With MS2, we obtain for Cd(Al) in chalcopyrite AlAgS2 (substituted fraction x = 1/8) a net spin moment of the cell of 0.902 μB and a largest spin moment on one atom of 0.052 μB.
Calculations on Pb3La4 in I-43d, cubic with MACE-MPA-0 (machine-learned potential) yield a volume of 34.6 Å³/atom. When it is measured, the volume is 33.81 Å³/atom (diffraction).
Calculations on Ga6WZr in C2/m, monoclinic with PET-OMat-S (machine-learned potential) yield a shear modulus (Hill average) of 66.87 GPa and a Young's modulus (Hill average) of 167.2 GPa.
Calculations on Pt2PdCs2S4 in C2/m, monoclinic with DFT-LDA (remark: doubtful: it includes the strain energy of another functional's geometry) yield an energy of mixing from Cs2Pt3S4 and Cs2Pd3S4 in the Fmmm structure of -3.508 meV/atom.
With SevenNet-0 (machine-learned potential), we obtain for a (10-10) slab of NiAs-type BiPt (film 3.8 angstroms in thickness) a surface energy of 0.52 J/m2.
With DFT (PBE), we obtain for a neutral As-on-Al antisite (next to 1 As and 3 P) in Al2PAs in P3m1 (32-atom cell) a mean outward shift of the defect site's first shell of neighbours of 0.115 Å and a largest shift of a host atom of 0.118 Å.
Calculations on NbCu3Se2S2 in Cmm2, orthorhombic with DFT (PBEsol) (remark: doubtful) yield a mean electron effective mass of 1.09 m_e.
Calculations on Ge2Si in I4/mmm, tetragonal with LDA (VWN) (remark: doubtful: the k-mesh, or the interpolation on it, may be too coarse) yield a density of states within about 0.2 eV of the Fermi level of 0.444 states/eV per atom and a mean Fermi velocity of 11.08 10⁵ m/s.